Computed values

Within DFT (r2SCAN), ordered Zr0.5Ti0.5Si (#31) (uniaxial [010] strain of -4.5%) is found to have a longest distance from Ti to its first shell of neighbours of 2.754 Å and a mean transverse strain of 1.285 %.

Within DFT-PBE, Zn7S4Se3 (#160) (R3m configuration, 29% heteroatomic pairs) is found to have a volume of 21 Å³/atom.

ordered Ga0.5Al0.5N (#156) (P3m1 configuration, 17% heteroatomic pairs) was studied in DFT-PBE (remark: doubtful: it includes the strain energy of another functional's geometry), where its energy of formation equals -1.0 eV/atom.

Ba2NbSnO6 (#123) (under biaxial strain of -2.25% in the (001) plane) was studied in PET-MAD-S 1.6 (machine-learned potential), where its volume equals 14 Å³/atom.

WSe2 (#194) (keeping the WS2 lattice) was studied in rev-vdW-DF2, where its calculated band gap equals 0.6 eV. Experiment gives unstrained WSe2 (2H, P63/mmc) a band gap of 1.3 eV (time-resolved ARPES).

CdI2-type PtSe2 (uniaxial [1-100] strain of -1.2%) was studied in PBE+D3(BJ) (remark: without LO-TO splitting), where its top optical phonon equals 218 cm-1.

In3Al2P3As2 (#8) (under biaxial strain of -1.5% in the (001) plane) was studied in PET-OMat-S (machine-learned potential), where its volume equals 25 Å³/atom.

In3Sn (Cmmm) (-0.75% biaxial strain in the (010) plane) was studied in revPBE, where its density of states within about 0.2 eV of the Fermi level equals 0.455 states/eV per atom and its mean Fermi velocity equals 9.792 10⁵ m/s.

Within DFT-PBEsol, NaBiO2 (#11) (remark: doubtful: it includes the strain energy of another functional's geometry) is found to have an energy relative to the P4mm structure of -41.08 meV/atom.

ordered Zr0.5Ti0.5O2 (#5) (keeping the ZrSnO4 lattice) was studied in DFT-PBEsol, where its mean distance to the nearest neighbour equals 1.864 Å and its mean distance from the Ti site to its 4 nearest neighbours equals 1.808 Å.

Within HSE06@PBE, Cs2Pb2Cl3Br3 (#8) (under biaxial strain of +0.8% in the (100) plane) is found to have a calculated smallest direct gap of 2.249 eV. Measurements on unstrained CsPbBr1.5Cl1.5 (alloy, Pnma) find a band gap of 2.72 eV.

Within PET-OMat-S (machine-learned potential), Cs2Zn3N2S (#191) is found to have a bulk modulus of 27 GPa.

B2 AuCd (under biaxial strain of +0.8% in the (001) plane) was studied in LDA+SOC, where its calculated band gap equals 0.0 eV.

Within DFT-PBEsol, Ir2Cu3Al3 (#187) is found to have a volume of 14 Å³/atom.

Within DFT-PBE, HfSiC2 (#6) is found to have an energy of formation of -0.2 eV/atom.

ZrSSe (#187) was studied in rev-vdW-DF2 (remark: doubtful), where its density of states within about 0.2 eV of the Fermi level equals 0.237 states/eV per atom.

Within PET-OMat-S (machine-learned potential), Si3P4 (#176) is found to have a volume of 22 Å³/atom.

KLaTi2O6 (#121) (uniaxial [001] strain of +2%) was studied in DFT-PBEsol, where its energy relative to the unstrained cell equals 3.425 meV/atom and its uniaxial stress, positive in tension equals 4.739 GPa.

Within WC, Hf2CoCuSn2 (#156) (remark: doubtful) is found to have a density of states within about 0.2 eV of the Fermi level of 0.153 states/eV per atom.

ordered AlP0.5As0.5 (#160) (pressure: 8 GPa) was studied in DFT-PBEsol, where its volume equals 20 Å³/atom.

Within PW91, a 2D sheet of MnFeTe2 (in-plane uniaxial ε = +2%, ⊥ shortest lattice translation, other dimensions kept constant) is found to have a net moment of 1.0 μB/atom.

ordered Hf0.5Ti0.5O2 (#47) was studied in SCAN, where its calculated band gap equals 2.3 eV. In experiments on Hf0.5Ti0.5O2 (orthorhombic, Pbcn), the optical gap is 3.42 eV (film, annealed, indirect allowed transition, XPS Hf:Ti 0.38:0.62, optical absorption).

A 2D sheet of SnBiSbTe4 (+3% in-plane biaxial strain) was studied in PBE0@PBE, where its ionization energy equals 5.8 eV.

Within DFT (LDA), a sheet of InGaSe2 (remark: without LO-TO splitting) is found to have a top optical phonon of 273 cm-1.